Simulation summary

rhombohedral InScO₃ (R32), with the lattice vectors of InGaO₃
functional: DFT-PBEsol
calculated E_gap: 3.17 eV

monoclinic InTe (indium(II) telluride) (C2/m), +1.5% (001) biaxial strain, out-of-plane dimension fixed
functional: PBE+D3
remark: doubtful: the gap is so narrow that the bands may be crossed or inverted
calculated E_gap: 0.09 eV
experiment: unstrained InTe (I4/mcm): band gap = 0.22 eV (polycrystal, optical absorption)

SrPbHf2O6 (Pmm2), on the lattice of BaPbHf2O6
functional: DFT-PBEsol
calculated E_gap: 3.27 eV

rhombohedral AlIn₃O₆ (R3), R3 atomic arrangement with 50% mixed pairs
functional: DFT-r2SCAN
calculated E_gap: 2.42 eV

orthorhombic Si₅C₃Ge₂ (Imm2), under 3 GPa pressure
functional: DFT-r2SCAN
calculated E_gap: 0.00 eV

orthorhombic BaPbZr₂O₆ (Amm2)
functional: HSE06@PBE
calculated E_gap: 5.11 eV

α-quartz SiO2 (P3221), +2.4% biaxial strain in the (10-10) plane
functional: HSE06@PBE
calculated E_gap: 7.28 eV
experiment: unstrained SiO2 (quartz, P3121): band gap = 9.0 eV (approximate)

HfSiC2 (R3m)
functional: DFT-PBE
calculated E_gap: 1.25 eV